Al3BP2As2 (space group Pmm2) by HSE06 => calculated widest DOS gap near the Fermi level EF 1.419 eV, calculated HOMO-LUMO gap 1.419 eV
ordered Ga0.5Al0.5As0.25Sb0.75 (space group Pmm2), neutral arsenic on the gallium site (next to 2 As and 2 Sb), 32-atom supercell by r2SCAN => calculated widest DOS gap near the Fermi level EF 0.441 eV, calculated HOMO-LUMO gap 0.441 eV
Sn2TiO4 (space group P42/mbc), silicon atom occupying a tin lattice site, 1-in-8 replacement by DD-RSH-CAM => calculated widest DOS gap near the Fermi level EF 1.090 eV, calculated HOMO-LUMO gap 1.090 eV; vs expt.: undoped Sn2TiO4 (P42/mbc): band gap 1.5 eV (powder, surface photovoltage spectroscopy)
chalcopyrite CuAlSe2 (space group I-42d) by evGW@r2SCAN => calculated widest DOS gap near the Fermi level EF 2.147 eV, calculated HOMO-LUMO gap 2.147 eV; vs expt.: band gap 2.67 eV (chalcopyrite)
Ca2Ga2O5 (space group Ima2), phosphorus atom occupying a gallium lattice site (6-fold site), 1-in-8 replacement by HSE06 => calculated widest DOS gap near the Fermi level EF 2.743 eV, calculated HOMO-LUMO gap 2.743 eV
Fr2RbScF6 (space group Fm-3m), zirconium atom occupying a scandium lattice site, 1-in-4 replacement by HSE06 => calculated widest DOS gap near the Fermi level EF 7.851 eV, calculated HOMO-LUMO gap 0.403 eV, cell spin magnetic moment 1 μ_B, largest local magnetic moment (spin contribution) 0.754 μ_B
Zn2SeTe (space group Pmm2), P substituting for Se (site 2 of 2), 1 in 6 by HSE06 => calculated widest DOS gap near the Fermi level EF 2.032 eV, calculated HOMO-LUMO gap 0.000 eV; vs expt.: undoped ZnSe0.5Te0.5 (alloy, F-43m): band gap 2.3 eV
chromium pentafluoride (space group Pbcm), tantalum atom occupying a chromium lattice site, 1-in-4 replacement by rVV10 => calculated widest DOS gap near the Fermi level EF 1.262 eV, calculated HOMO-LUMO gap 0.064 eV
Cu2ZnSiS3Se (space group Cm), cobalt atom occupying a copper lattice site, 1-in-8 replacement by PBEsol => calculated widest DOS gap near the Fermi level EF 0.319 eV, calculated HOMO-LUMO gap 0.319 eV
rhombohedral BiAlO3 (space group R3c) by HISS => calculated widest DOS gap near the Fermi level EF 4.808 eV, calculated HOMO-LUMO gap 4.808 eV
ordered ZnSn0.5Si0.5N2 (space group I-4), neutral tin on the zinc site (site 1 of 2), 40-atom supercell by CAM-B3LYP (remark: doubtful) => calculated widest DOS gap near the Fermi level EF 2.986 eV
zircon-type ZrSiO4, palladium atom occupying a silicon lattice site, 1-in-6 replacement by HSE06 => calculated widest DOS gap near the Fermi level EF 2.688 eV, calculated HOMO-LUMO gap 2.226 eV; vs expt.: undoped ZrSiO4 (body-centred tetragonal, I41/amd): band gap 6.5 eV (approximate experimental value)
GeSi5 (space group Cc) by PBEsol => calculated widest DOS gap near the Fermi level EF 0.430 eV, calculated HOMO-LUMO gap 0.430 eV
ordered In0.2Al0.8N (space group Imm2), neutral indium vacancy defect, 50-atom supercell by HSE06 => calculated widest DOS gap near the Fermi level EF 1.532 eV, calculated HOMO-LUMO gap 1.396 eV, cell spin magnetic moment 3 μ_B, largest local magnetic moment (spin contribution) 0.640 μ_B; vs expt.: In0.2Al0.8N (alloy, P63mc): band gap 4.24 eV (film, along c, 300 K, spectroscopic ellipsometry)
Al2Te5 (space group C2/m), indium atom occupying an aluminum lattice site, 1-in-10 replacement by HSE06+D3(BJ) => calculated widest DOS gap near the Fermi level EF 1.163 eV, calculated HOMO-LUMO gap 1.163 eV
ordered Ge0.6Si0.4 (space group I-4m2), neutral silicon vacancy defect (site 2 of 2), 30-atom supercell by HSE06 => calculated widest DOS gap near the Fermi level EF 0.345 eV, calculated HOMO-LUMO gap 0.000 eV; vs expt.: Ge0.6Si0.4 (alloy, amorphous): optical gap 1.41 eV (film, hydrogenated alloy)
YInO3 (space group P63cm), C substituting for O (site 3 of 4), 1 in 18 by PBEsol => calculated widest DOS gap near the Fermi level EF 0.734 eV, calculated HOMO-LUMO gap 0.734 eV; vs expt.: undoped YInO3 (P63cm): band gap 3.8 eV (powder, diffuse reflectance edge)
caesium tetrafluoroborate (space group Pnma), radium atom occupying a cesium lattice site, 1-in-4 replacement by HSE06 => calculated widest DOS gap near the Fermi level EF 8.176 eV, calculated HOMO-LUMO gap 0.000 eV
Mo2VReTe8 (space group Imm2) by SCAN+rVV10 => calculated widest DOS gap near the Fermi level EF 0.598 eV, calculated HOMO-LUMO gap 0.598 eV
ordered Hf0.25Zr0.75Se2 (space group R-3m) by r2SCAN+rVV10 => calculated widest DOS gap near the Fermi level EF 0.551 eV, calculated HOMO-LUMO gap 0.551 eV
ordered InP0.75Sb0.25 (space group P1) by HSE06 => calculated widest DOS gap near the Fermi level EF 0.482 eV, calculated HOMO-LUMO gap 0.482 eV
ordered AlP0.4Sb0.6 (space group Imm2) by HSE06 => calculated widest DOS gap near the Fermi level EF 1.042 eV, calculated HOMO-LUMO gap 1.042 eV
Ga2Se2Te (space group I41md), hafnium atom occupying a gallium lattice site, 1-in-12 replacement by SCAN => calculated widest DOS gap near the Fermi level EF 1.526 eV, calculated HOMO-LUMO gap 0.000 eV
YAlCO (space group P63mc) by GW (G0W0@r2SCAN) => calculated widest DOS gap near the Fermi level EF 2.363 eV, calculated HOMO-LUMO gap 2.363 eV